With HSE06 hybrid DFT, we obtain for Cd2P3Cl (space group C2/c) a magnetic moment of 0.0 μB per atom.
Calculations on double perovskite La2NiOsO6 with r2SCAN meta-GGA yield a formation energy of -2.5 eV per atom.
With r2SCAN meta-GGA, we obtain for Sc6Bi5Te (space group P-62m) a formation energy of -0.9 eV per atom.
With r2SCAN meta-GGA, we obtain for CaY2Ge4O12 (space group Cmme) a density of 4.57 g/cm³, an energy above competing phases of 14 meV/atom and a cohesive energy of 5.75 eV/atom.
With harmonic phonons in HSE06 (as a correction to r²SCAN's), we obtain for orthorhombic barium germanate a mean phonon frequency by HSE06 of 334 cm⁻¹, a zero-point energy by HSE06 of 62.1 meV per atom, a lowest phonon among the waves that double the cell (negative if imaginary) by HSE06 of 25 cm⁻¹, a top of the phonon spectrum by HSE06 of 847 cm⁻¹, a root-mean-square displacement of Ba along one axis at 0 K by HSE06 of 0.0403 Å and a mean force constant of Ba by HSE06 of 81.2 N/m.
With r2SCAN meta-GGA, we obtain for Cu4Se5S (space group Pmmn) a magnetic moment of 0.0 μB per atom.
With r²SCANh, we obtain for Ba(SCN)Cl (space group P2_1/m) a volume of 24 Å³ per atom. As measured, Ba(SCN)Cl (P21/m) has a volume of 23.32 Å³/atom (diffraction).
With r2SCAN meta-GGA, we obtain for Ca5Rh2 (space group C2/c) a shear modulus of 18 GPa and a Young's modulus of 47 GPa.